Calculated properties

r²SCAN predicts that triclinic FeGe(OH)6 (space group P1) has an isotropic modulus of rigidity of 51.5 GPa, a polycrystalline elastic modulus E of 129 GPa and an isotropic Poisson's ratio of 0.254. GGA-PBE predicts that CsDyZnTe3 (space group Cmcm) has an E_f of -1.11 eV per atom. BEEF-vdW gives sulvanite Cu3NbS4 an average volume per atom of 21.7 Å3/atom. Experimentally, Cu3NbS4 (P-43m) has a volume of 20.80 Å³/atom (294 K, diffraction). RPBE gives monoclinic NaSmP2S6 (space group P21/c) an average volume per atom of 24.8 Å3/atom. Experimentally, NaSmP2S6 (P21/c) has a volume of 21.80 Å³/atom (diffraction). LC-ωPBE predicts that chalcopyrite CdSiAs2 (on the r2SCAN structure) has a calculated E_gap of 5.82 eV. Experiment gives CdSiAs2 (I-42d) a band gap of 1.6 eV. LAK predicts that orthorhombic GdMnO3 has a magnetic moment per atom of 0.60 μB per atom. AM05 gives K2Ca(CO3)2 (space group R-3m) an average volume per atom of 14.0 Å3/atom. In experiments on it, the volume is 13.76 Å³/atom (diffraction). BEEF-vdW gives triclinic K2Au2SnS4 (space group P-1) a calculated direct band gap of 1.93 eV.